First-principles data

monoclinic Ta3VO10 in Pm, +1.6% biaxial strain parallel to (001)
functional: optB88-vdW
computed direct gap Eg,dir: 1.517 eV

defect chalcopyrite CdGa2Te4 in I-4
functional: PBEsol
remark: doubtful
electron effective mass: 0.11 mₑ

hexagonal GaBN2 in P-62m
functional: r2SCAN+rVV10
V/N: 11.2 Å^3/atom

cubic Mo6PtAl in Pm-3, +2.25% [111] uniaxial strain
functional: EAM (force field)
strain energy per atom: 6.002 meV/atom
uniaxial stress σ (positive in tension): 5.340 GPa

MgNiFe4O8 in R3m
functional: BLYP
net spin moment: 1.38 μB/atom
observed: MgNiFe4O8 (alloy, Fd-3m): saturation moment per atom = 0.2132 μB (nanostructure, 5 K, SQUID saturation magnetization)

ScIn3N4 in Pm
functional: LDA
electron effective mass: 0.14 mₑ

CuLaC2O6 in R-3
functional: SevenNet-0 (machine-learned potential)
V/N: 12.1 Å^3/atom

rhombohedral HfSnO4 in R-3m
functional: PBEsol
crystallographic density Dx: 9.272 g/cm^3
average nearest-neighbor distance: 2.171 Å
lattice parameter a: 3.518 Å
lattice parameter c: 18.11 Å
mean bond length between the Sn site and its 8 nearest neighbours: 2.198 Å

trigonal Ag2Sn3 in P-3m1, -1% [11-20] uniaxial strain
functional: PBE
near-Fermi-level density of states (DOS, window half-width ≈ 0.2 eV): 0.446 states/eV per atom
uniaxial stress σ (positive in tension): -0.329 GPa

monoclinic YLuSi2O7 in C2, uniaxial ε_[001] = +1.6%, ε⊥ = 0
functional: PET-MAD-S 1.6 (machine-learned potential)
strain energy per atom: 1.993 meV/atom
uniaxial stress σ (positive in tension): 3.103 GPa

FeB-type YPt
functional: WC+SOC
near-Fermi-level density of states (DOS, window half-width ≈ 0.2 eV): 0.599 states/eV per atom

orthorhombic ReMoO6 in Amm2
functional: rev-vdW-DF2
enthalpy of formation: -1.82 eV per atom